Q: What does HSE06 give for GeMoO4 (C2/m)?
A: The net moment is 0.0 μB/atom.

Q: What does anisotropic Eliashberg theory in r2SCAN give for Cu2MgY2 (P4/mbm)?
A: The superconducting temperature by anisotropic Eliashberg theory in r2SCAN, with any correction for spin-orbit coupling is 3.3 K.

Task: estimate the r²SCAN result for a (100) slab of ZrY2O5 (C2/c).
Answer: surface energy 1.5 J/m2

Q: What does r²SCAN give for NiAs-type PbPt?
A: The volume is 22 Å³/atom.
Measurements on PbPt (P63/mmc) find a volume of 21.49 Å³/atom (diffraction).